First-principles data

MgZnIn<sub>4</sub>O<sub>8</sub> (space group F-43m) | HSEsol (remark: doubtful: it includes the strain energy of another functional's geometry) | energy of mixing ΔE<sub>mix</sub> (reference states: MgIn<sub>2</sub>O<sub>4</sub> and ZnIn<sub>2</sub>O<sub>4</sub>, both in space group Fd-3m) -0.864 meV atom⁻¹
TaMoSe<sub>2</sub>S<sub>2</sub> (space group Cm), two-dimensional structure, 1 layer | DFT (LDA) | electronic density of states near the Fermi level (within about 0.2 eV) 0.537 states/eV per atom
TiTaW<sub>2</sub>(010) surface (space group Cmm2), 4.6 Å film | PET-OMAD-S (machine-learned potential) | surface energy σ 2.72 J/m²
GeS, neutral Ge vacancy in a sheet, 32-atom cell, Ge-rich | MACE-MPA-0+D3(BJ) (machine-learned potential) | defect formation energy 0.82 eV
Zn<sub>3</sub>SnTe<sub>4</sub> (space group Pm-3m) | DFT-PBEsol | volume per atom 24.8 Å³ per atom
NiCuSb2 (space group P-3m1), (10-10) surface, 7.0 Å film | AM05 | vacuum work function 4.53 eV
PdNiGe(100) surface (space group Pmn2<sub>1</sub>), 5.9 Å film | DFT-PBEsol | electronic density of states near the Fermi level (within about 0.2 eV) 0.628 states/eV per atom
2H-InAs(11-20) surface, 10.7 Å film | DFT (r2SCAN) | computed band-gap energy 1.14 eV [expt.: InAs (wurtzite, P63mc): band gap 0.44 eV (nanostructure, 300 K, polarized photocurrent spectroscopy)]